Computed values

At the HSE03 level, the (11$\bar{2}$0) face of BiNbLi$_{2}$O$_{6}$ (R$\bar{3}$) (10.4 Å film) shows an E$_{vac}$ − E$_{VBM}$ of 8.1 eV.
According to WC, a sheet of Hf2ZrSe6 (R-3) (2 layers) has an E$_{vac}$ − E$_{VBM}$ of 5.5 eV.
According to DFT (LDA), the (11$\bar{2}$0) face of Ge$_{3}$Si (P3m1) (11.9 Å film, hydrogen-capped) has an E$_{vac}$ − E$_{VBM}$ of 4.1 eV.
According to revPBE, the (0 0 1) face of monoclinic zirconium dioxide (5.2 Å film) has an E$_{vac}$ − E$_{VBM}$ of 6.9 eV.
According to rev-vdW-DF2, a 2D form of GeSb$_{2}$SeTe$_{3}$ (R3m) (1 layer) (remark: doubtful) has an E$_{vac}$ − E$_{VBM}$ of 6.0 eV.
At the PW91 level, the (11$\bar{2}$0) face of SnPbSTe (R3m) (8.8 Å film) shows an E$_{vac}$ − E$_{VBM}$ of 4.6 eV.
According to PBE+D3(BJ), a 2D form of In$_{3}$Se$_{2}$S (Cm) (2 layers) has an E$_{vac}$ − E$_{VBM}$ of 5.8 eV.
According to DFT-PBE, the (1 0 0) face of GaInSb$_{2}$ (Pmn2$_{1}$) (6.7 Å film) has an E$_{vac}$ − E$_{VBM}$ of 4.7 eV.
According to DFT (LDA), the (110) surface of AgGaTe2 (I-42d) (6.7 Å film) has an E$_{vac}$ − E$_{VBM}$ of 5.5 eV.
At the r2SCAN+D3(BJ) level, the (0 0 1) face of B1 cesium chloride (10.3 Å film) shows an E$_{vac}$ − E$_{VBM}$ of 6.1 eV. Experimentally, CsCl (Pm-3m) has an ionisation energy of 7.71 eV (photoelectric threshold).
According to DFT-PBEsol, a sheet of ScBiSb2Se6 (remark: doubtful) has an E$_{vac}$ − E$_{VBM}$ of 5.8 eV.
At the revPBE+D3 level, the (1 1 0) face of CdTe (cadmium telluride) (13.6 Å film) shows an E$_{vac}$ − E$_{VBM}$ of 5.1 eV. Experiment gives the (110) surface of CdTe (F-43m) an ionisation energy of 5.8 eV ((110) face).
According to revPBE+D3, the (10$\bar{1}$0) face of layered hexagonal aluminum nitride (14.3 Å film) has an E$_{vac}$ − E$_{VBM}$ of 4.5 eV. Experiment gives AlN (P63mc) an ionisation energy of 9.5 eV (air-exposed epitaxial film, unchanged after sputter and anneal, synchrotron ARUPS).
According to DFT-PBE, the (11$\bar{2}$0) face of ferroelectric LN (10.4 Å film) has an E$_{vac}$ − E$_{VBM}$ of 6.7 eV.
According to LDA+U, the (1 0 0) face of ZrTiO$_{4}$ (zirconium titanate) (Pmma) (5.8 Å film) has an E$_{vac}$ − E$_{VBM}$ of 6.6 eV.
According to DFT (LDA), the (1 1 0) face of chalcopyrite silver thiogallate (6.0 Å film) has an E$_{vac}$ − E$_{VBM}$ of 6.1 eV.
At the r2SCAN+D3(BJ) level, the (1 0 0) face of α-magnesium hydride (11.3 Å film) shows an E$_{vac}$ − E$_{VBM}$ of 6.4 eV.
According to rSCAN, the (010) surface of TaVO5 (P21/m) (3.7 Å film) has an E$_{vac}$ − E$_{VBM}$ of 7.2 eV.
According to DFT-PBEsol, the (11$\bar{2}$0) face of SnGe$_{2}$SeTe$_{2}$ (P3m1) (8.4 Å film) has an E$_{vac}$ − E$_{VBM}$ of 4.7 eV.
According to PBEsol+U+D3, the (1 0 0) face of LaCuOS (lanthanum copper oxysulfide) (P4/nmm) (8.0 Å film) has an E$_{vac}$ − E$_{VBM}$ of 4.3 eV.
According to HSE06@PBE, the (0 0 1) face of scheelite-type barium tungstate (I4$_{1}$/a) (12.9 Å film) has an E$_{vac}$ − E$_{VBM}$ of 8.1 eV.
At the PBEsol+D3(BJ) level, the (11$\bar{2}$0) face of wurtzite indium(III) arsenide (P6$_{3}$mc) (4.3 Å film) shows an E$_{vac}$ − E$_{VBM}$ of 5.4 eV. Experimentally, InAs (F-43m) has an ionisation energy of 5.31 eV (photothreshold).
At the DFT-PBEsol level, a 2D form of FeCl$_{3}$ (iron(III) chloride) (P312) (2 layers) shows an E$_{vac}$ − E$_{VBM}$ of 7.1 eV.
According to DFT-PBEsol, a (101) film of HfO2 (about 9 Å thick, with S for the outermost O) has an E$_{vac}$ − E$_{VBM}$ of 7.0 eV.
According to r2SCAN+D3(BJ), a 2D form of tetradymite-type Bi$_{2}$Se$_{2}$Te (2 layers) has an E$_{vac}$ − E$_{VBM}$ of 5.8 eV.
According to SCAN, the (1 1 0) face of rocksalt tin monoselenide (8.4 Å film) has an E$_{vac}$ − E$_{VBM}$ of 4.7 eV. Experimentally, SnSe (orthorhombic (GeS-type, Pnma)) has an ionisation energy of 4.92 eV ((100) face, XPS secondary cut-off).
At the DFT-PBEsol level, the (010) surface of SbPO4 (P21/m) (10.9 Å film) shows an E$_{vac}$ − E$_{VBM}$ of 6.8 eV.
According to DFT-PBEsol, the (1 0 0) face of SiO$_{2}$ (silicon dioxide) (I4$_{1}$/amd) (7.0 Å film) has an E$_{vac}$ − E$_{VBM}$ of 7.2 eV. Experimentally, SiO2 (amorphous) has an ionisation energy of 9.4 eV.
At the HSE06@PBE level, the (1 0 0) face of GaAlAs$_{2}$ (P$\bar{4}$m2) (18.3 Å film) shows an E$_{vac}$ − E$_{VBM}$ of 5.5 eV.
According to DFT (LDA), a 2D form of TlAuI$_{4}$ (P2$_{1}$/c) (2 layers) has an E$_{vac}$ − E$_{VBM}$ of 5.8 eV.
According to DFT (r2SCAN), a 2D form of Bi$_{3}$SbTe$_{6}$ (Cm) (1 layer) (remark: doubtful) has an E$_{vac}$ − E$_{VBM}$ of 5.4 eV.
According to DFT-PBEsol, the (0 0 1) face of GeSiO$_{4}$ (C2) (19.0 Å film) has an E$_{vac}$ − E$_{VBM}$ of 8.3 eV.